DFT results

At the LDA level, the hafnium zirconium titanium oxide HfZr2TiO8 (space group C222) shows a computed smallest direct gap of 2.997 eV.
At the LDA level, the cadmium manganese sulfide CdMnS2 (space group Cm) ([010] axis strained by -2.4%, remaining dimensions unchanged) shows a largest spin moment on one atom of 4.423 μB.
At the r²SCAN level, ThCN (space group C2/m) (under biaxial strain of -2% in the (100) plane) shows a volume of 16.6 Å³/atom.
At the HSE06@PBE level, LaYO3 (lanthanum yttrium oxide) (space group P-3m1) (under biaxial strain of +1.6% in the (0001) plane) shows a computed band gap of 5.60 eV.
At the MACE-MPA-0 (machine-learned potential) level, the gallium indium nitride GaInN2 (space group P3m1) shows a formation energy of -0.18 eV/atom.
At the PBEsol level, NiF2 (nickel fluoride) (space group P42/mnm) (with the lattice vectors of MnF2) shows a largest spin moment on one atom of 1.640 μB. Experimentally, unstrained NiF2 (tetragonal, P42/mnm) has an ordered moment of 2 μB (for Ni, 23 K).
According to PBEsol, the gallium aluminum arsenide Ga5AlAs6 (space group P3m1) has a formation energy of -0.33 eV/atom.
According to SevenNet-l3i5 (machine-learned potential), the lead germanide PbGe3 (space group P3m1) has a formation energy of 0.15 eV/atom.
According to LDA, CaNb2O6 (calcium metaniobate) (space group Pbcn) (under biaxial strain of +0.75% in the (001) plane) has a lattice constant a of 14.96 Å, a lattice constant b of 5.681 Å, a lattice constant c of 5.125 Å, a density of 4.909 g/cm³, a mean distance to the nearest neighbour of 1.906 Å and a shortest distance from O to its first shell of neighbours of 1.784 Å. Experiment gives CaNb2O6 (Pbcn) a = 14.94, b = 5.73, c = 5.22 Å (single crystal, single-crystal X-ray photographs, on the paper's own axes). Experiment gives unstrained CaNb2O6 (Pbcn) a density of 4.72 g/cm³.
According to PBEsol, Si2C (space group Fd-3m) has a bulk modulus of 122 GPa.
According to PBEsol, intermetallic Ru2Co (space group P-3m1) has a density of 11.60 g/cm³, a mean distance to the nearest neighbour of 2.521 Å, a lattice constant a of 2.650 Å, a lattice constant c of 12.29 Å and a mean distance from the Co site to its 12 nearest neighbours of 2.561 Å.
According to PBE, the manganese gallium aluminum germanide Mn2GaAl2Ge (space group P4mm) (under biaxial strain of +1.6% in the (001) plane) has a volume of 15.4 Å³/atom.
According to RPBE, zinc-blende GaAs (space group F-43m) (+1.5% biaxial strain in the (001) plane, other dimensions held) has an energy relative to the unstrained cell of 4.253 meV/atom and a mean in-plane stress, positive in tension of 1.811 GPa.
At the PBEsol level, SrKCO3F (space group P-6m2) (+0.75% strain applied along the [0001] axis) shows a volume of 16.0 Å³/atom. Measurements on unstrained SrKCO3F (P-6m2) find a volume of 16.07 Å³/atom (293 K, diffraction).
According to r²SCAN, breithauptite (NiSb) (space group P63/mmc) (remark: without LO-TO splitting) has a highest zone-center phonon of 257 cm-1.
At the rigid-ion Morse (force field) level, ZrTiO4 (zirconium titanate) (space group Cm) ([010] axis strained by +1.6%, remaining dimensions unchanged) shows an energy relative to the unstrained cell of 3.535 meV/atom and a uniaxial stress, positive in tension of 5.077 GPa.